Calculated properties

crystal  symmetry  case  theory  volume [Å³/atom]  measured
Sc8Li3Mg  #8  -  r²SCAN+D3(BJ)  22  -
Nb2MoAu  #123  -  TPSS  17  -
ordered Hf0.5Ti0.5Nb4  #65  (010) biaxial strain, ε = +4.5%  DFT-PBEsol  18  -
Ca5As5P3  Cm  -  optPBE-vdW  25  -
EuAuGe  #187  -  optB86b-vdW+U  23  EuAuGe (Imm2): volume = 22.27 Å³/atom (diffraction)
B2NP  #156  under an applied pressure of 8 GPa  hybrid DFT (HSE06)  8  -
ZnIr2Se4  Fd-3m  -  PET-OMAD-S (machine-learned potential)  20  -
Mo2PtCo  Pmm2  -  EAM (force field)  15  -
NiCN2  P-6m2  -  AM05  9  NiCN2 (P63/mmc): volume = 9.98 Å³/atom (293 K, diffraction)
CdSiTeO6  #149  -  LAK  12  -
SrNi3Si2  #191  -  optB88-vdW  15  -
Li6AsBi  P-6m2  -  DFT-PBEsol  18  -
Rh3Pd3Zn3InGa2  Cmm2  at 8 GPa  MACE-MPA-0 (machine-learned potential)  14  -
ordered Hg0.6Zn0.4Se  #160  -  DFT (r2SCAN)  27  -
spinel nickel germanate  -  -  DFT (r2SCAN)  10  -
W3N  #182  -  MACE-MPA-0 (machine-learned potential)  14  -
ordered PbS0.25Te0.75  #166  -  SCAN  32  -
ordered Sr0.75Ca0.25O  #221  -  SevenNet-0 (machine-learned potential)  17  -
MoSi5C6  #156  -  GFN1-xTB (tight binding)  12  -
BaSr5Se3Te3  #8  -  r²SCAN+rVV10  35  -
HfMoS3Te  P3m1  -  rVV10  22  -
molybdenum diarsenide (MoAs2)  #194  -  DFT (r2SCAN)  19  MoAs2 (C2): volume = 16.77 Å³/atom (diffraction)
VWMo2Si8  #123  -  HISS  13  -
ordered In0.5Al0.5P  #156  under an applied pressure of 2 GPa  mBEEF  22  -